Computed values

Experiment gives Ba3GeS5 (Pnma) a = 12.053, b = 9.55, c = 8.598 Å (296 K, diffraction, on the paper's own axes). At the BEEF-vdW level, Ba3GeS5 [Pnma, no. 62] shows a unit-cell parameter a of 12.235 angstrom, a lattice parameter b of 9.653 angstrom and a c lattice constant of 8.795 angstrom.
In the lab, ZnAs (Pbca) shows a volume of 19.46 Å³/atom (100 K, diffraction). According to rev-vdW-DF2, orthorhombic zinc monoarsenide has an average volume per atom of 19.7 A^3/atom.